Simulation summary

Within DFT (PBEsol), BaCe₄O₆ (Cmcm) (remark: the magnetic order is undecided) is found to have a maximum atomic magnetic moment μ_max of 0.26 Bohr magnetons, a Js of 0.00 T, a magnitude of the spin polarisation of the Fermi-level density of states of 0.00 % and an energy gain of the FM state over the most stable alternative spin configuration of -1 meV per magnetic atom.
BaCa₇Mn₁₅BeP₁₆ (P3m1) was studied in hybrid DFT (HSE06), where its maximum atomic magnetic moment μ_max equals 4.21 Bohr magnetons and its Js equals 0.07 T.
Within DFT (r2SCAN), Cu2MnN2 (R-3m) is found to have a maximum atomic magnetic moment μ_max of 2.31 Bohr magnetons, a Js of 0.40 T, a magnitude of the spin polarisation of the Fermi-level density of states of 64 % and an energy gain of the FM state over the most stable alternative spin configuration of 16 meV per magnetic atom.
Within DFT (r2SCAN), Ti₂MnFe (Fm3̄m) is found to have a maximum atomic magnetic moment μ_max of 2.65 Bohr magnetons, a Js of 0.40 T and a magnitude of the spin polarisation of the Fermi-level density of states of 46 %.
SmCo2RuB2 (Cmmm) was studied in DFT (r2SCAN) (remark: 4f moments left out), where its maximum atomic magnetic moment μ_max equals 0.79 Bohr magnetons, its Js equals 0.00 T, its magnitude of the spin polarisation of the Fermi-level density of states equals 0.00 % and its energy gain of the FM state over the most stable alternative spin configuration equals -23.7 meV per magnetic atom.
Within r2SCAN+rVV10, GdCuHg6Cd8Te8Se8 (Pm) (remark: the magnetic order is undecided) is found to have a maximum atomic magnetic moment μ_max of 7.02 Bohr magnetons, a Js of 0.08 T and an energy gain of the FM state over the most stable alternative spin configuration of -1 meV per magnetic atom.
SrLaMnAlO6 (F-43m) was studied in DFT (PBEsol), where its maximum atomic magnetic moment μ_max equals 2.28 Bohr magnetons, its Js equals 0.00 T and its energy gain of the FM state over the most stable alternative spin configuration equals -32 meV per magnetic atom.
Within r2SCAN+rVV10, LiCr₄Rh(CO)₂₀(C₂HNF₂)₃(CN)F₂ (P1) (remark: the magnetic order is undecided) is found to have a maximum atomic magnetic moment μ_max of 1.95 Bohr magnetons, a Js of 0.04 T and an energy gain of the FM state over the most stable alternative spin configuration of 0.0 meV per magnetic atom.
Within r2SCAN+U, MgFeO₂ (Amm2) is found to have a maximum atomic magnetic moment μ_max of 3.27 Bohr magnetons, a Js of 0.00 T and an energy gain of the FM state over the most stable alternative spin configuration of -91 meV per magnetic atom.
Within r2SCAN+U, LiTi₇V₇O₂₄(SO₄) (P1) is found to have a maximum atomic magnetic moment μ_max of 1.56 Bohr magnetons, a Js of 0.32 T and an energy gain of the FM state over the most stable alternative spin configuration of 1 meV per magnetic atom.
V2W15In2 (P4/mmm) was studied in DFT (r2SCAN), where its maximum atomic magnetic moment μ_max equals 1.42 Bohr magnetons, its Js equals 0.00 T, its magnitude of the spin polarisation of the Fermi-level density of states equals 0.00 % and its energy gain of the FM state over the most stable alternative spin configuration equals -4 meV per magnetic atom.
Measurements on CuV2O6 (P-1) find an ordered moment of 0.72 μB (for Cu, assuming one of two possible magnetic structures, extrapolated to 0 K, by neutron diffraction, on a powder). Within hybrid DFT (HSE06), copper metavanadate (CuV₂O₆) (Cmmm) (remark: the magnetic order is undecided) is found to have a maximum atomic magnetic moment μ_max of 0.75 Bohr magnetons, a Js of 0.00 T and an energy gain of the FM state over the most stable alternative spin configuration of 0.0 meV per magnetic atom.
Within DFT (r2SCAN), FeAl₂Te (P4/nmm) (remark: the magnetic order is undecided) is found to have a maximum atomic magnetic moment μ_max of 2.05 Bohr magnetons, a Js of 0.00 T, a magnitude of the spin polarisation of the Fermi-level density of states of 0.00 % and an energy gain of the FM state over the most stable alternative spin configuration of -3 meV per magnetic atom.
Fe4CoGa4 (I4/mmm) was studied in DFT (r2SCAN), where its maximum atomic magnetic moment μ_max equals 2.71 Bohr magnetons, its Js equals 1.15 T, its magnitude of the spin polarisation of the Fermi-level density of states equals 4 % and its energy gain of the FM state over the most stable alternative spin configuration equals 88 meV per magnetic atom.
Within DFT (r2SCAN), ScZrMnAl₃ (P3̄m1) is found to have a maximum atomic magnetic moment μ_max of 3.50 Bohr magnetons, a Js of 0.00 T, a magnitude of the spin polarisation of the Fermi-level density of states of 0.00 % and an energy gain of the FM state over the most stable alternative spin configuration of -69 meV per magnetic atom.
BaMnO2 (P3121) was studied in r2SCANh, where its maximum atomic magnetic moment μ_max equals 3.73 Bohr magnetons, its Js equals 0.00 T and its energy gain of the FM state over the most stable alternative spin configuration equals -113 meV per magnetic atom.
Within DFT (r2SCAN), NaCu2Ta4O12 (Pmmn) is found to have a maximum atomic magnetic moment μ_max of 0.52 Bohr magnetons, a Js of 0.05 T, a magnitude of the spin polarisation of the Fermi-level density of states of 100 % and an energy gain of the FM state over the most stable alternative spin configuration of 5 meV per magnetic atom.
LuCo15Ga16 (Fm-3m) was studied in DFT (r2SCAN), where its maximum atomic magnetic moment μ_max equals 1.18 Bohr magnetons, its Js equals 0.06 T and its magnitude of the spin polarisation of the Fermi-level density of states equals 17 %.
Within r2SCAN+U, Sm₂MnScO₆ (P1̄) (remark: 4f moments left out) is found to have a maximum atomic magnetic moment μ_max of 3.33 Bohr magnetons, a Js of 0.00 T and an energy gain of the FM state over the most stable alternative spin configuration of -1.9 meV per magnetic atom.
In experiments on FeB (Pnma), the ordered moment is 1.1 μB (for Fe, 4 K, magnetisation) and the saturation moment per atom is 0.56 μB (extrapolated to 0 K). Within DFT (PBEsol), iron monoboride (FeB) (Pnma) is found to have a maximum atomic magnetic moment μ_max of 1.13 Bohr magnetons, a Js of 0.84 T, a magnitude of the spin polarisation of the Fermi-level density of states of 79 % and an energy gain of the FM state over the most stable alternative spin configuration of 30 meV per magnetic atom.
NaSr2Co8Al6Ge2 (P4/mmm) was studied in DFT (r2SCAN), where its maximum atomic magnetic moment μ_max equals 0.79 Bohr magnetons, its Js equals 0.00 T, its magnitude of the spin polarisation of the Fermi-level density of states equals 0.00 % and its energy gain of the FM state over the most stable alternative spin configuration equals -7.6 meV per magnetic atom.
Within DFT (r2SCAN), Fe₂ZrGa (Fm3̄m) (remark: the magnetic order is undecided) is found to have a maximum atomic magnetic moment μ_max of 2.80 Bohr magnetons, a Js of 0.92 T, a magnitude of the spin polarisation of the Fermi-level density of states of 44 % and an energy gain of the FM state over the most stable alternative spin configuration of 1 meV per magnetic atom.
Within DFT (r2SCAN), Co₄Sc₃Cr₂V₃O₁₆ (P2) is found to have a maximum atomic magnetic moment μ_max of 2.41 Bohr magnetons and an energy gain of the FM state over the most stable alternative spin configuration of -83 meV per magnetic atom.
Measurements on Fe2(SO4)3 (monoclinic, P21/c) find an ordered moment of 4.52 μB (for Fe, neutron diffraction). rhombohedral ferric sulfate was studied in DFT (r2SCAN), where its maximum atomic magnetic moment μ_max equals 3.99 Bohr magnetons, its Js equals 0.00 T and its energy gain of the FM state over the most stable alternative spin configuration equals -29 meV per magnetic atom.
Within r2SCAN0, Sr₃Y₈CuF₃₂ (P1) (remark: the magnetic order is undecided) is found to have a maximum atomic magnetic moment μ_max of 0.86 Bohr magnetons and a Js of 0.02 T.
Within DFT (r2SCAN), Bi₃Ru₃O₁₁ (Pn3̄) (remark: the magnetic order is undecided) is found to have a maximum atomic magnetic moment μ_max of 0.71 Bohr magnetons, a Js of 0.04 T, a magnitude of the spin polarisation of the Fermi-level density of states of 41 % and an energy gain of the FM state over the most stable alternative spin configuration of -29 meV per magnetic atom.
Sr₂La₂As₃ (R3̄m) was studied in r2SCAN+rVV10 (remark: the magnetic order is undecided), where its maximum atomic magnetic moment μ_max equals 0.04 Bohr magnetons, its Js equals 0.05 T and its magnitude of the spin polarisation of the Fermi-level density of states equals 6 %.
Tl₂Ca₁₁Co₃(SeO₃)₁₆ (C2) was studied in r2SCAN+U (remark: the magnetic order is undecided), where its maximum atomic magnetic moment μ_max equals 2.50 Bohr magnetons, its Js equals 0.08 T and its energy gain of the FM state over the most stable alternative spin configuration equals 0.0 meV per magnetic atom.
Ru₃Al₂Te (P4/nmm) was studied in DFT (r2SCAN) (remark: the magnetic order is undecided), where its maximum atomic magnetic moment μ_max equals 0.34 Bohr magnetons, its Js equals 0.10 T, its magnitude of the spin polarisation of the Fermi-level density of states equals 22 % and its energy gain of the FM state over the most stable alternative spin configuration equals 0.0 meV per magnetic atom.
In experiments on ZnFe2O4 (Fd-3m), the ordered moment is 4 μB (for Fe, 4.2 K). In experiments on ZnFe2O4 (spinel, Fd-3m), the saturation magnetisation is 0.319 T (film, nanostructure, sputtered, annealed 200 C in air, nanocrystalline, cation-disordered, field in plane). Within DFT (PBEsol), zinc ferrite (ZnFe₂O₄) (Fd3̄m) is found to have a maximum atomic magnetic moment μ_max of 0.89 Bohr magnetons, a Js of 0.36 T, a magnitude of the spin polarisation of the Fermi-level density of states of 100 % and an energy gain of the FM state over the most stable alternative spin configuration of 7 meV per magnetic atom.
ScNbMnAl₃ (P6₃mc) was studied in DFT (r2SCAN), where its maximum atomic magnetic moment μ_max equals 3.39 Bohr magnetons, its Js equals 0.00 T, its magnitude of the spin polarisation of the Fermi-level density of states equals 0.00 % and its energy gain of the FM state over the most stable alternative spin configuration equals -111 meV per magnetic atom.
Ca7BeMn8Te8O48 (P1) was studied in r2SCAN+U (remark: the magnetic order is undecided), where its maximum atomic magnetic moment μ_max equals 2.60 Bohr magnetons, its Js equals 0.00 T and its energy gain of the FM state over the most stable alternative spin configuration equals -1 meV per magnetic atom.